formula	symmetry	system	measured	theory	result
BaAg2Ge3	P6/mmm	-	-	PET-OMat-S (machine-learned potential)	cell volume per atom 23 Å³ per atom
RbHI2	C2/c	-	-	rVV10	aggregate shear-wave velocity VS 0.941 km s⁻¹; Debye temperature from elastic constants 92.16 K
Cd1 S4 Se4 Zn7	P3m1, No. 156	-	-	r2SCAN+SOC	theoretical minimum direct band gap 1.224 eV
Y4RuNi	I422	-	-	DFT (LDA)	near-Fermi-level density of states (DOS, window half-width ≈ 0.4 eV) 1.099 states/eV per atom
CdZn4Se2Te3	R3m	+1% uniaxial strain along [1-100]	-	DFT-HSE06	lowest ω_opt(Γ) (< 0 if imaginary) 27.34 cm-1
Br6 Cs2 Ga1 Na1	Fm-3m, No. 225	-	-	DFT-HSE06	theoretical minimum direct band gap 2.720 eV
c-titanium disulfide	-	-0.75% (110) biaxial strain	-	DFT-PBEsol	strain energy Es 0.746 meV per atom; average in-plane stress (tensile positive) -0.868 GPa
Cd1 Pb1 Sb4 Sn2	I-4, No. 82	-0.8% (001) biaxial strain	-	PET-OMat-S (machine-learned potential)	cell volume per atom 39 Å³ per atom
Si1 V1 Zr1	P4/nmm, No. 129	-	volume 16.41 Å³/atom (diffraction)	DFT-HSE06	cell volume per atom 16 Å³ per atom
Al1 Cu2 Ga1 Te4	I-42m, No. 121	-	-	PET-OMAD-S+D3(BJ) (machine-learned potential)	compression modulus 60 GPa
Cd1 Si1 Y1	P-62m, No. 189	-	-	PET-OMat-S (machine-learned potential)	formation energy from the elements -0.5 eV/atom
BeO (beryllium oxide)	P4_2/mnm, No. 136	+1.2% (001) biaxial strain	unstrained BeO (adamantine): band gap 10.5 eV (300 K)	DFT-HSE06	theoretical band gap Eg 8.9 eV